DFT results

CdGeN2 in I-42d, no. 122, hydrogen at an interstitial site
functional: HSE06
(+/0) CTL above the VBM: 2.01 eV
(+/0) CTL below the CBM: 0.02 eV

HgZn2Te3 in Cc, no. 9, nitrogen dopant on a tellurium site, site 4a at 0.13 0.26 0.87
functional: r²SCAN+rVV10 with HSE06 band edges
(0/-) CTL above the VBM: 0.03 eV
(0/-) CTL below the CBM: 1.41 eV

pre-perovskite PbTiO3 in I4/m
functional: r²SCAN
mean atomic volume: 14.7 Å^3/atom
experiment: volume = 14.65 Å³/atom (293 K, diffraction)

Ir2MnGa in Fm-3m, no. 225, (1 1 0) facet, Ir2MnGa-terminated, with Ir2MnGa beneath
functional: r²SCAN
γ_surf: 1.98 J/m2

Sr6Ge5N2 in Pmmn, no. 59, (0 0 1) facet, terminated by 2 Sr, with Ge beneath
functional: r²SCAN
directionally averaged tensile surface stress: 0.7 N/m

2H-WSe2, tin dopant on a selenium site, in the growth that favours it most
functional: r²SCAN+rVV10 with HSE06 band edges
formation energy (E_F = E_g/2): 2.29 eV

Ti5B6 in Cmmm, no. 65, (0 2 1) facet, Ti-terminated, with Ti, Ti and B beneath
functional: r²SCAN
E_vac − E_F: 3.38 eV

orthorhombic Bi2WO6 in Pca21, no. 29, lead dopant on a bismuth site, site 4a at 0.02 0.08 0
functional: r²SCAN with HSE06 band edges
(+/-) CTL above the VBM: 1.15 eV
(+/-) CTL below the CBM: 2.21 eV

Y3Ga5O12 in Ia-3d, no. 230, native gallium interstitial
functional: DD-RSH-CAM
remark: further charges may be stable
(3+/+) CTL above the VBM: 5.13 eV
(3+/+) CTL below the CBM: 1.67 eV
(+/0) CTL above the VBM: 6.77 eV
(+/0) CTL below the CBM: 0.03 eV

MnF5 in Pnma, no. 62, (1 1 0) facet, terminated by 2 F, with 3 F beneath, from the bulk band edges
functional: r²SCAN+rVV10
remark: The electron affinity lies outside the usual range, so it may be wrong
conduction band minimum below the vacuum level: 9.40 eV

Ho3PON4 in I4/mcm, (100) surface, ending in Ho over 2 N
functional: r²SCAN
remark: The ionisation energy lies outside the usual range, so it may be wrong
perpendicular relaxation of the outermost holmium atoms away from the slab's central plane: -0.30 angstrom

Sr3W2O9 in C2/c, (10-2) surface, ending in O over O and O, from the bulk band edges
functional: HSE06
conduction band minimum below the vacuum level: 3.47 eV